First-principles data

At the SevenNet-l3i5 (machine-learned potential) level, cubic Ni2Si in Fm-3m, cubic shows a bulk modulus of 151 GPa. When Ni2Si (Pbnm, Pnma) is measured, the bulk modulus is 147 GPa (third-order Birch-Murnaghan fit to 75 GPa, X-ray diffraction). According to PBEsol, orthorhombic AlGaNP in Pmm2, orthorhombic (uniaxially strained by +1.5% along [100]) (remark: doubtful) has a density of states within about 0.2 eV of the Fermi level of 0.036 states/eV per atom. At the PET-OMAD-S (machine-learned potential) level, double perovskite NbYBa2O6 (sheared by +3.6% between the [110] and [001] axes) shows a lowest optical phonon at the zone centre (negative if imaginary) of -94.90 cm⁻¹. According to PBE+U, rhombohedral SnNiO3 in R-3, rhombohedral has an energy of formation of -1.73 eV/atom. According to SCAN, Ca2Sn2Se3Te3 in Cm has a density of states within about 0.2 eV of the Fermi level of 0.181 states/eV per atom. At the optB86b-vdW level, orthorhombic HfGeSi2O8 in Pmmm, orthorhombic (remark: doubtful: it includes the strain energy of another functional's geometry) shows an energy of formation of -2.63 eV/atom. According to HSE06+D3(BJ), a 2D slab of Al2NCl (isotropic in-plane strain of +0.75%) has a theoretical band gap of 3.44 eV. According to r2SCAN, rhombohedral LuKS2 in R-3m, rhombohedral ((10-10) in-plane biaxial strain of -1.5%) has a lowest optical phonon at the zone centre (negative if imaginary) of 106.3 cm⁻¹, a mean electronic relative permittivity of 4.590 and a long-wavelength refractive index (mean over directions) of 2.142. At the vdW-DF level, InGaTe2 in I222 shows a volume of 34.7 Å³/atom. At the r2SCAN level, tetragonal PaYO4 in I41/amd, tetragonal ((001) in-plane biaxial strain of +4.5%) shows a hole mass (harmonic mean over directions) of 1.123 m_e, an energy relative to the unstrained cell of 67.64 meV/atom and a mean in-plane stress, positive in tension of 17.55 GPa. According to PET-OMat-S (machine-learned potential), orthorhombic YbCa in Pmmn, orthorhombic (remark: doubtful: it relaxed to a cell whose proportions differ from the given one's by over 8%; without LO-TO splitting) has a top optical phonon of 181 cm-1. According to HSE06@PBE, tetragonal AlGa2Sb3 in I-4m2, tetragonal ((001) in-plane biaxial strain of -3%) has a theoretical band gap of 1.18 eV. At the PBEsol level, orthorhombic ZrSiCSn in Pmn21, orthorhombic shows an energy of formation of 0.04 eV/atom. At the PBE level, SrGeMoO6 in P312 (-2.25% biaxial strain in the (11-20) plane, other dimensions held) (remark: doubtful) shows a hole mass (harmonic mean over directions) of 2.558 m_e. According to r2SCAN, half-Heusler PtTiGe in F-43m, cubic has a volume of 17.5 Å³/atom. According to PBEsol, hexagonal CdTe in P6422, hexagonal (uniaxially strained by +1% along [0001]) has a mean transverse strain of -0.396 %. According to PBE+D3(BJ), monoclinic Ti2SiTe6 in C2/m, monoclinic ((001) in-plane biaxial strain of +1%) has a theoretical band gap of 0.00 eV. At the MS2 level, hexagonal PdReAs in P-62m, hexagonal shows a density of states within about 0.2 eV of the Fermi level of 0.777 states/eV per atom. According to RPBE, a 2D slab of TiS2 (remark: without LO-TO splitting) has a top optical phonon of 367 cm-1. According to PBEsol+D3(BJ), hexagonal Cd2Cl3Br in P-6m2, hexagonal has an energy of formation of -0.93 eV/atom. At the PET-OMat-S (machine-learned potential) level, cubic PtMn3 in Pm-3m, cubic (remark: not the ground state) shows a volume of 13.1 Å³/atom. At the PBE level, Fe2PtPd3Ni2 in Amm2 shows a density of states within about 0.2 eV of the Fermi level of 0.786 states/eV per atom, a spin polarisation near the Fermi level of -60.31 % and a largest spin moment on one atom of 3.139 μB. According to PET-OMAD-S (machine-learned potential), cubic SnCaO3 in Pm-3m, cubic (using the CaTiO3 cell parameters) (remark: without LO-TO splitting) has a top optical phonon of 964 cm-1. According to PET-OMat-S (machine-learned potential), monoclinic MgPb4S4Se in Cm, monoclinic has a bulk modulus of 48 GPa. According to WC, a 2D slab of WCu2S4 (isotropic in-plane strain of +2%) has a theoretical band gap of 1.54 eV. At the LDA level, orthorhombic Ni2CoFe in Pmm2, orthorhombic (uniaxially strained by -1% along [001]) shows a volume of 10.1 Å³/atom. According to mBJ, orthorhombic AlGa2P3 in Imm2, orthorhombic (sheared by +6.75% between the [001] and [100] axes) has a theoretical smallest direct gap of 2.572 eV. At the r2SCAN level, monoclinic LuYLa2O6 in Pm, monoclinic shows a hole mass (harmonic mean over directions) of 1.832 m_e. According to LAK, TlBiSe2 in R-3m (at 6 GPa) has a hole mass (harmonic mean over directions) of 0.151 m_e. According to PBEsol, monoclinic TaTiC2 in P2/m, monoclinic (uniaxially strained by +1.5% along [001]) has a volume of 10.5 Å³/atom. At the PBEsol level, A7 Sb shows a lattice constant a of 4.324 Å, a lattice constant c of 11.04 Å, a density of 6.785 g/cm³, a mean distance to the nearest neighbour of 2.933 Å, a shortest distance from Sb to its first shell of neighbours of 2.933 Å and a longest distance from Sb to its first shell of neighbours of 2.933 Å. Experimentally, it has a = 4.31, c = 11.25 Å (rhombohedral) and a density of 6.68 g/cm³ (grey, 293 K). At the PBEsol level, bromargyrite (AgBr) shows a volume of 23.0 Å³/atom. As measured, it has a volume of 24.04 Å³/atom (diffraction).